DFT results

Crystal	Symmetry	Case	Method	Remark	Result	experiment
monoclinic Hg₅Mg₂STe₆	Cm	-	vdW-DF-cx	doubtful: it includes the strain energy of another functional's geometry	enthalpy of formation -0.36 eV atom⁻¹	-
tetragonal SnSrNa₂Se₄	I-42m	-	rMS-RPBEl	-	mean atomic volume 30.9 Å³/atom	-
monoclinic SnGe	C2/m	biaxial ε_∥ = +1.6%, (001) plane	vdW-DF2	-	computed VBM–CBM gap 0.00 eV	-
monoclinic MnTeO₃	P2₁/c	-	MS2	not the ground state	maximum local spin moment 4.489 μ_B	-
rhombohedral AuSbSn	R-3m	-	DFT (LDA)	-	mean atomic volume 25.0 Å³/atom	-
trigonal Al₂Co₂Si	P-3m1	-	DFT-r2SCAN	-	unit-cell edge length a 3.861 Å; c lattice constant 4.906 Å; mass density 5.242 g/cm^3; mean NN distance 2.367 Å	-
orthorhombic CoPuC₂	Amm2	-	DFT (LDA)	-	magnetic moment 1.17 Bohr magnetons per atom	-
monoclinic Bi₄SSeTe₄	Cm	-	PET-MAD-S 1.6+D3(BJ) (machine-learned potential)	-	Hill shear modulus 16.58 GPa; modulus of elasticity (Hill average) 42.52 GPa; Poisson's ratio (Voigt–Reuss–Hill average) 0.282	-
C4H8N2O2Se	P-1	+3% uniaxial strain along [010]	PET-MAD-S 1.6+D3(BJ) (machine-learned potential)	-	mean atomic volume 9.8 Å³/atom	-
monoclinic ZrCu₂Tl₂Se₄	C2/m	biaxial ε_∥ = +1%, (001) plane	DFT-PBEsol	doubtful: the gap is so narrow that the bands may be crossed or inverted	computed min. direct gap 0.029 eV	-
orthorhombic SnAu₄GeSb₂	Imma	Imma ordering, 62% unlike pairs	DFT-PBEsol	-	mean atomic volume 21.6 Å³/atom	-
orthorhombic Sn₂Rh	Fddd	-	DFT-r2SCAN	-	density of electronic states g(E) within roughly 0.4 eV on either side of the Fermi level 0.421 states/eV per atom	-
trigonal SnPb₅Se₆	P-3m1	uniaxially strained by +3% along [0001]	DFT-HSE06	-	computed VBM–CBM gap 0.36 eV	-
phenanthrene (C₁₄H₁₀)	-	-	r²SCAN+D3(BJ)	-	mean atomic volume 9.4 Å³/atom	volume 10.09 Å³/atom (diffraction)
pyrite-type SnO₂	Pa-3	-	MACE-MPA-0 (machine-learned potential)	-	mean atomic volume 11.4 Å³/atom	SnO2 (P42/mnm): volume 11.92 Å³/atom (diffraction)
tetragonal SnSi₇	I-42m	-	GFN1-xTB (tight binding)	-	mean atomic volume 22.9 Å³/atom	-